DFT results

In the lab, TaN (P-62m) shows a volume of 11.34 Å³/atom (diffraction). DFT (PBE) gives TaN [P-62m] a V/N of 11.5 Å^3/atom.
PBE+D3(BJ) predicts that HfTaSSe3 [Cm, monoclinic] has a V/N of 21.8 Å^3/atom.
r2SCAN meta-GGA gives Ir4Ni2Pd2Ge3Si5 [Pm] a V/N of 14.3 Å^3/atom.
Experiment gives Ge2N2O (Cmc21) a volume of 13.68 Å³/atom (diffraction). DFT-LDA gives Ge2N2O [Cmc2_1, orthorhombic] a V/N of 13.3 Å^3/atom.